DFT results

Sc2AuAg [Pmma] | PET-OMAD-S (machine-learned potential) | cell volume per atom: 19 Å³/atom
C2H4O2SSe [Pc, #7], under 4.5 GPa | r2SCAN+rVV10+SOC | cell volume per atom: 10 Å³/atom; vs lab value: C2H4O2SSe (Pc) at ambient pressure: volume 11.87 Å³/atom (173 K, diffraction)
Hf2Fe2In [P4/mbm, #127] | MACE-MPA-0 (machine-learned potential) | cell volume per atom: 17 Å³/atom
Ti2Ag5 [I4/mmm, #139], under uniaxial strain of -0.75% in the [100] direction | EAM (force field) | cell volume per atom: 17 Å³/atom
ZrBi2 [Pnma] | r²SCAN | cell volume per atom: 27 Å³/atom
Zr2WTiTe8 [C2/m, #12], -3% equibiaxial strain in (100) | r2SCAN+rVV10 | cell volume per atom: 27 Å³/atom
V2Ti4C3N3 [P3m1, #156] | r2SCAN+rVV10 | cell volume per atom: 10 Å³/atom
Pd5Ag [C2/m, #12], +1% equibiaxial strain in (001) | PBEsol | cell volume per atom: 15 Å³/atom
Ta3Ru3Ga2 [R3m, #160] | r2SCAN+SOC | cell volume per atom: 15 Å³/atom
WTiMo2Te8 [Imm2, #44], under uniaxial strain of +2.4% in the [010] direction | r2SCAN+rVV10 | cell volume per atom: 27 Å³/atom
IrPt5 [C2/m, #12], under 8 GPa | PBEsol | cell volume per atom: 15 Å³/atom
CaRhCoP2 [I-4m2, #119], under 4 GPa | PBEsol | cell volume per atom: 14 Å³/atom